[DFT-r2SCAN] Sn3SeTe2 (P-3m1): atomic volume = 30.5 Å³/atom
[DFT-r2SCAN] SrMo2S6 (C2/m): atomic volume = 23.7 Å³/atom
[DFT (LDA)] HgSe (Cmc21): atomic volume = 28.1 Å³/atom; vs experimental value: HgSe (F-43m): volume = 27.98 Å³/atom (diffraction)
[HSEsol] MoCrAs2P2 (Cm): atomic volume = 14.1 Å³/atom
[DFT-PBEsol] BaCaCu8P4 (C2/m): atomic volume = 15.8 Å³/atom
[DFT-r2SCAN] Hg5Se2Te3 (I-4m2): atomic volume = 33.2 Å³/atom
[rev-vdW-DF2] Sb4S3Te3 (Cm): atomic volume = 28.3 Å³/atom
[SevenNet-0 (machine-learned potential)] Ti6AlInO2 (Amm2): atomic volume = 14.6 Å³/atom